Simulation summary

HSE06 run on Fe5CoRh2 (space group I4/mmm, tetragonal), biaxially strained by -2.25% in the (001) plane finished: calculated band gap = 0.00 eV
LAK run on TlPbBr3 (space group R-3c, rhombohedral) finished: calculated band gap = 2.94 eV
PET-OMAD-S (machine-learned potential) run on Be2Sn2P3Bi (space group C2, monoclinic) (remark: without LO-TO splitting) finished: highest zone-center phonon = 583 cm⁻¹
MACE-MPA-0 (machine-learned potential) run on CsNaTlBi (space group R3m, rhombohedral) finished: elastic constant C44 = 4.71 GPa, Poisson's ratio (Hill average) = 0.297, longitudinal speed of sound in a polycrystal = 1.766 km/s, transverse speed of sound in a polycrystal = 0.949 km/s, elastic Debye temperature = 90.08 K
PBEsol run on NaNCO (space group R3m, rhombohedral), external pressure of 12 GPa finished: volume = 10.9 Å³ per atom; vs experiment: NaNCO (R3m) at ambient pressure: volume = 13.93 Å³/atom (diffraction)
r2SCAN run on Zn2GaMg (space group Pmma), +1% uniaxial strain along [001] finished: volume = 16.5 Å³ per atom
SevenNet-0 (machine-learned potential) run on FeCoPd4Ni5 (space group Cm, monoclinic), biaxially strained by +3% in the (001) plane finished: energy relative to the unstrained cell = 8.480 meV/atom, mean in-plane stress, positive in tension = 2.632 GPa
PBEsol run on UAgSb2 (space group P4/nmm, tetragonal) finished: volume = 23.1 Å³ per atom
PBEsol run on Sc2V2AsP3O16 (space group Cm, monoclinic), AFM, alternating (001) planes finished: calculated band gap = 0.15 eV
r2SCAN run on AuRhO2 (space group P63/mmc, hexagonal) (remark: doubtful) finished: hole mass (harmonic mean over directions) = 4.176 m_e
HSE06 run on In3Al2PSb4 (space group C2, monoclinic), biaxially strained by +1.5% in the (001) plane finished: volume = 31.0 Å³ per atom
PBEsol run on InSb (space group Cmcm, orthorhombic), external pressure of 1 GPa finished: calculated band gap = 0.00 eV; vs experiment: InSb (sphalerite, F-43m) at ambient pressure: band gap = 0.18 eV (at Γ)
HSE06 run on Nb2PtPd3 (space group Pmm2) finished: calculated band gap = 0.00 eV
HSE06 run on MnAl (space group Pm-3m, cubic) finished: density of states within about 0.2 eV of the Fermi level = 0.297 states/eV per atom, spin polarisation near the Fermi level = -44.00 %, largest spin moment on one atom = 3.738 μB; vs experiment: MnAl (τ, P4/mmm): ordered moment = 1.94 μB (for Mn)
r2SCAN run on Zr2RuGe2 (space group P4/mbm, tetragonal) finished: density of states within about 0.2 eV of the Fermi level = 0.309 states/eV per atom
HSE06 run on FePd6Cu (space group P4/mmm, tetragonal) finished: calculated band gap = 0.00 eV